Crystal  Symmetry  Case  Method  Result  measured
C6Al2Cl10N2S4  P-1  under uniaxial strain of -1% in the [001] direction  DD-r²SCANH  calculated lowest direct band-gap energy E_dir 2.504 eV  -
ZnMnO2F2  Cmmm  -  r²SCAN+rVV10  volume per atom 10.9 Å³ per atom  -
beta-Mn2V2O7  C2/m  -0.8% biaxial strain in the (001) plane  DFT-r2SCAN  highest spin moment of any atom 4.139 μB; E_strained − E_unstrained 0.597 meV/atom; average in-plane normal stress (+ tensile, − compressive) -0.975 GPa  unstrained Mn2V2O7 (alpha, triclinic, P-1): ordered moment 5.19 μB (single crystal, for Mn, 4 K, single-crystal neutron diffraction refinement)
C6H3Cl3  C2/c  -2.4% biaxial strain parallel to (001)  rVV10  reciprocal of the direction-averaged inverse hole effective mass 1.765 m₀; E_strained − E_unstrained 1.404 meV/atom; average in-plane normal stress (+ tensile, − compressive) -0.691 GPa  -